First-principles data

Within PBEsol, A15 V3Ge [Pm-3n] is found to have a lattice parameter a of 4.705 angstrom, a density of 7.188 g/cm3, a nearest-neighbor distance averaged over all atoms of 2.422 angstrom, a shortest V nearest-neighbour distance of 2.353 angstrom and a longest V–X distance (X = first-shell neighbor) of 2.881 angstrom. When it is measured, a = 4.768 Å (diffraction).
1T-NbTe2 was studied in r²SCAN+D3(BJ), where its lattice parameter a equals 3.687 angstrom, its c-axis lattice parameter equals 6.844 angstrom, its density equals 7.173 g/cm3, its nearest-neighbor distance averaged over all atoms equals 2.796 angstrom and its mean interatomic distance between niobium and its 6 nearest neighbouring atoms equals 2.796 angstrom. Measurements on NbTe2 (P-3m1) find a = 3.66 Å (nanostructure). Measurements on NbTe2 (hexagonal) find a density of 7.6 g/cm³ (298 K).
Ba2Au2Sn [C2/m, no. 12] was studied in r²SCAN, where its lattice parameter a equals 8.137 angstrom, its c-axis lattice parameter equals 4.857 angstrom, its density equals 8.574 g/cm3, its nearest-neighbor distance averaged over all atoms equals 3.111 angstrom and its mean interatomic distance between barium and its 15 nearest neighbouring atoms equals 3.746 angstrom.
ordered In0.2Ga0.6Al0.2Sb [R3m, no. 160] was studied in r²SCAN, where its lattice parameter a equals 4.404 angstrom, its c-axis lattice parameter equals 53.98 angstrom, its density equals 5.274 g/cm3 and its nearest-neighbor distance averaged over all atoms equals 2.674 angstrom.
Within r²SCAN, ordered InAs0.25Sb0.75 [Pmm2, no. 25] is found to have a lattice parameter a of 4.558 angstrom, a unit cell dimension b of 9.137 angstrom, a c-axis lattice parameter of 6.433 angstrom, a density of 5.575 g/cm3 and a nearest-neighbor distance averaged over all atoms of 2.748 angstrom.
GaSF [R3m] (at 6 GPa) was studied in HSE06+D3, where its lattice parameter a equals 3.563 angstrom, its c-axis lattice parameter equals 13.95 angstrom, its density equals 3.923 g/cm3, its nearest-neighbor distance averaged over all atoms equals 1.921 angstrom, its shortest Ga nearest-neighbour distance equals 1.757 angstrom and its longest Ga–X distance (X = first-shell neighbor) equals 1.757 angstrom.
Li2HfCl6 [R-3, no. 148] was studied in HSE06+D3, where its lattice parameter a equals 6.312 angstrom, its c-axis lattice parameter equals 17.98 angstrom, its density equals 3.252 g/cm3, its nearest-neighbor distance averaged over all atoms equals 2.468 angstrom, its shortest Cl nearest-neighbour distance equals 2.443 angstrom and its longest Cl–X distance (X = first-shell neighbor) equals 2.557 angstrom.
Tl2SnZn2Te4 [C2/m, no. 12] was studied in r²SCAN, where its lattice parameter a equals 16.58 angstrom, its unit cell dimension b equals 4.381 angstrom, its c-axis lattice parameter equals 8.438 angstrom, its density equals 6.706 g/cm3, its nearest-neighbor distance averaged over all atoms equals 2.891 angstrom and its angle between the a and c axes of the conventional cell equals 109.2 °.
Ti3Co2Ir3 [P-62m, no. 189] (under uniaxial strain of -3.6% in the [0001] direction) was studied in r²SCAN, where its lattice parameter a equals 6.653 angstrom, its c-axis lattice parameter equals 2.803 angstrom, its density equals 12.96 g/cm3, its nearest-neighbor distance averaged over all atoms equals 2.510 angstrom, its shortest Ir nearest-neighbour distance equals 2.601 angstrom and its longest Ir–X distance (X = first-shell neighbor) equals 2.803 angstrom.
ClF [P2_1/c, no. 14] (P = 1.5 GPa) was studied in HSE06+D3, where its lattice parameter a equals 6.187 angstrom, its unit cell dimension b equals 3.863 angstrom, its c-axis lattice parameter equals 6.374 angstrom, its density equals 2.452 g/cm3, its nearest-neighbor distance averaged over all atoms equals 1.626 angstrom and its shortest Cl nearest-neighbour distance equals 1.626 angstrom.
ordered Zr3In0.5Al0.5 [Pm-3, no. 200] was studied in r²SCAN, where its lattice parameter a equals 5.594 angstrom, its density equals 6.536 g/cm3 and its nearest-neighbor distance averaged over all atoms equals 2.858 angstrom.
NbPd2Al [P4/mmm, no. 123] (P = 4 GPa) was studied in r²SCAN, where its lattice parameter a equals 2.844 angstrom, its c-axis lattice parameter equals 7.312 angstrom, its density equals 9.346 g/cm3, its nearest-neighbor distance averaged over all atoms equals 2.637 angstrom, its shortest Al nearest-neighbour distance equals 2.568 angstrom and its longest Al–X distance (X = first-shell neighbor) equals 2.844 angstrom.
A15 Mo3Al [Pm-3n, no. 223] was studied in PBEsol, where its lattice parameter a equals 4.920 angstrom, its density equals 8.780 g/cm3 and its nearest-neighbor distance averaged over all atoms equals 2.533 angstrom. When it is measured, a = 4.95 Å (A15) and the density is 8.619 g/cm³ (X-ray).
Within r²SCAN, Cu3TaS2Te2 [Cmm2, no. 35] (under uniaxial strain of +3% in the [010] direction) is found to have a lattice parameter a of 7.934 angstrom, a unit cell dimension b of 8.547 angstrom, a c-axis lattice parameter of 5.665 angstrom, a density of 5.973 g/cm3, a nearest-neighbor distance averaged over all atoms of 2.397 angstrom and a shortest S nearest-neighbour distance of 2.305 angstrom.
Within r²SCAN, YWN3 [Pm, no. 6] (+2.4% isotropic strain within the (001) plane) is found to have a lattice parameter a of 4.147 angstrom, a unit cell dimension b of 3.710 angstrom, a c-axis lattice parameter of 5.483 angstrom, a density of 6.647 g/cm3, a nearest-neighbor distance averaged over all atoms of 1.954 angstrom and a shortest Y nearest-neighbour distance of 2.294 angstrom.
In4BiSb3 [P-43m, no. 215] was studied in r²SCAN, where its lattice parameter a equals 6.608 angstrom, its density equals 5.949 g/cm3, its nearest-neighbor distance averaged over all atoms equals 2.855 angstrom, its shortest Bi nearest-neighbour distance equals 2.898 angstrom and its longest Bi–X distance (X = first-shell neighbor) equals 2.898 angstrom.
SrCa2O3 [P-3m1, no. 164] was studied in r²SCAN, where its lattice parameter a equals 3.484 angstrom, its c-axis lattice parameter equals 8.556 angstrom, its density equals 3.985 g/cm3, its nearest-neighbor distance averaged over all atoms equals 2.450 angstrom, its shortest O nearest-neighbour distance equals 2.433 angstrom and its longest O–X distance (X = first-shell neighbor) equals 2.533 angstrom.
Within r²SCAN, L12 PtNi3 is found to have a lattice parameter a of 3.623 angstrom, a density of 12.96 g/cm3, a nearest-neighbor distance averaged over all atoms of 2.562 angstrom and a mean interatomic distance between nickel and its 12 nearest neighbouring atoms of 2.562 angstrom. Experiment gives it a = 3.67 Å (cP4).
ordered BiSeI0.5Br0.5 [Pm, no. 6] was studied in HSE06+D3, where its lattice parameter a equals 6.671 angstrom, its unit cell dimension b equals 4.191 angstrom, its c-axis lattice parameter equals 7.439 angstrom, its density equals 6.249 g/cm3, its nearest-neighbor distance averaged over all atoms equals 2.902 angstrom and its angle between the a and c axes of the conventional cell equals 90.84 °.
Within r²SCAN, ZrPd2Au [I4/mmm, no. 139] (P = 20 GPa) is found to have a lattice parameter a of 3.942 angstrom, a c-axis lattice parameter of 7.865 angstrom, a density of 13.61 g/cm3, a nearest-neighbor distance averaged over all atoms of 2.784 angstrom, a shortest Pd nearest-neighbour distance of 2.784 angstrom and a longest Pd–X distance (X = first-shell neighbor) of 2.788 angstrom.
Within r²SCAN, corundum-type In2O3 [R-3c] (-1.5% biaxial strain in the (11-20) plane) is found to have a lattice parameter a of 5.465 angstrom, a c-axis lattice parameter of 14.34 angstrom, a density of 7.351 g/cm3, a nearest-neighbor distance averaged over all atoms of 2.114 angstrom, a shortest In nearest-neighbour distance of 2.113 angstrom and a longest In–X distance (X = first-shell neighbor) of 2.262 angstrom. Measurements on unstrained In2O3 (rhombohedral, R-3c) find a density of 7.31 g/cm³ (calculated from the unit cell). Measurements on unstrained In2O3 (α, corundum, R-3c) find a = 5.487, c = 14.51 Å.
Within r²SCAN, BeCd4S5 [I-4] (at 0.5 GPa) is found to have a lattice parameter a of 8.899 angstrom, a c-axis lattice parameter of 5.678 angstrom, a density of 4.572 g/cm3, a nearest-neighbor distance averaged over all atoms of 2.327 angstrom, a shortest Be nearest-neighbour distance of 2.131 angstrom and a longest Be–X distance (X = first-shell neighbor) of 2.131 angstrom.
high-pressure clinoenstatite (MgSiO3) (P = 2 GPa) was studied in HSE06, where its lattice parameter a equals 9.357 angstrom, its unit cell dimension b equals 8.787 angstrom, its c-axis lattice parameter equals 4.977 angstrom, its density equals 3.338 g/cm3, its nearest-neighbor distance averaged over all atoms equals 1.693 angstrom and its shortest Mg nearest-neighbour distance equals 1.991 angstrom. Measurements on MgSiO3 (enstatite, Pbca) at ambient pressure find a density of 3190 kg/m³.
ordered In0.5Ga0.5As0.75Sb0.25 [P3m1, no. 156] was studied in r²SCAN, where its lattice parameter a equals 4.228 angstrom, its c-axis lattice parameter equals 14.05 angstrom, its density equals 5.462 g/cm3, its nearest-neighbor distance averaged over all atoms equals 2.554 angstrom, its shortest In nearest-neighbour distance equals 2.614 angstrom and its longest In–X distance (X = first-shell neighbor) equals 2.820 angstrom.
RaCd2Sb2 [P-3m1, no. 164] was studied in HSE06, where its lattice parameter a equals 4.846 angstrom, its c-axis lattice parameter equals 8.352 angstrom, its density equals 6.788 g/cm3, its nearest-neighbor distance averaged over all atoms equals 3.056 angstrom, its shortest Sb nearest-neighbour distance equals 2.920 angstrom and its longest Sb–X distance (X = first-shell neighbor) equals 2.994 angstrom.
Within r²SCAN, NaSr2InI2Br4 [P1, no. 1] is found to have a lattice parameter a of 7.781 angstrom, a unit cell dimension b of 8.083 angstrom, a c-axis lattice parameter of 8.275 angstrom, a density of 3.726 g/cm3, a nearest-neighbor distance averaged over all atoms of 3.075 angstrom and a shortest Br nearest-neighbour distance of 2.967 angstrom.
Within HSE06, ordered Al1.5Ga0.5SbBi [Fmm2, no. 42] is found to have a lattice parameter a of 8.841 angstrom, a unit cell dimension b of 8.841 angstrom, a c-axis lattice parameter of 12.52 angstrom, a density of 5.512 g/cm3, a nearest-neighbor distance averaged over all atoms of 2.695 angstrom and a shortest Al nearest-neighbour distance of 2.685 angstrom.
AuIrS2 [R-3m, no. 166] (under uniaxial strain of +1% in the [0001] direction) was studied in HSE06, where its lattice parameter a equals 3.578 angstrom, its c-axis lattice parameter equals 20.88 angstrom, its density equals 9.758 g/cm3, its nearest-neighbor distance averaged over all atoms equals 2.332 angstrom, its shortest Au nearest-neighbour distance equals 2.319 angstrom and its longest Au–X distance (X = first-shell neighbor) equals 2.319 angstrom.
Within r²SCAN, SrMg4Ge3 [P4/mmm, no. 123] is found to have a lattice parameter a of 4.533 angstrom, a c-axis lattice parameter of 8.763 angstrom, a density of 3.714 g/cm3 and a nearest-neighbor distance averaged over all atoms of 2.779 angstrom.
Within HSE06, TeSO4 [Ima2, no. 46] is found to have a lattice parameter a of 6.569 angstrom, a unit cell dimension b of 12.39 angstrom, a density of 4.003 g/cm3, a nearest-neighbor distance averaged over all atoms of 1.650 angstrom and a mean interatomic distance between sulfur and its 3 nearest neighbouring atoms of 1.540 angstrom.
Within r²SCAN+D3(BJ), 3R-NbS2 is found to have a lattice parameter a of 3.332 angstrom, a c-axis lattice parameter of 18.18 angstrom, a density of 4.473 g/cm3, a nearest-neighbor distance averaged over all atoms of 2.472 angstrom, a shortest Nb nearest-neighbour distance of 2.470 angstrom and a longest Nb–X distance (X = first-shell neighbor) of 2.474 angstrom. As measured, it has a = 3.3, c = 17.92 Å (3R) and a density of 4.4 g/cm³ (rhombohedral, 298 K).
ordered AgTe0.25S1.75 [P1, no. 1] (+2.4% isotropic strain within the (001) plane) was studied in r²SCAN, where its lattice parameter a equals 6.651 angstrom, its unit cell dimension b equals 6.756 angstrom, its c-axis lattice parameter equals 7.816 angstrom, its density equals 4.656 g/cm3, its nearest-neighbor distance averaged over all atoms equals 2.318 angstrom and its shortest Te nearest-neighbour distance equals 2.350 angstrom.